Ni7Zn [Fm-3m, cubic] by LDA (remark: doubtful) => magnetic moment 0.37 μB per atom
PuIr3B2 [P6/mmm], +2.4% biaxial strain in the (0001) plane, other dimensions held by LDA => magnetic moment 0.86 μB per atom
VMo2Se2Te4 [P3m1, trigonal] by PBEsol+SOC => magnetic moment 0.10 μB per atom
LaCoGe [P4/nmm], -2.25% biaxial strain in the (001) plane by rVV10 => magnetic moment 0.11 μB per atom
GdNi2Ge2 [I4/mmm, tetragonal] by r2SCAN => magnetic moment 1.47 μB per atom
FeBiO4 [I41/a, tetragonal], at 3 GPa by PBEsol => magnetic moment 0.50 μB per atom
Mo2TiS6 [P-31m, trigonal], at the lattice parameters of Hf2TiS6 by LDA => magnetic moment 0.00 μB per atom
TiCo2Ge [P42/mmc, tetragonal] by SOGGA => magnetic moment 0.39 μB per atom; vs experiment: TiCo2Ge (L2_1 Heusler, Fm-3m): saturation moment per atom = 0.485 μB (5 K, SQUID magnetometry)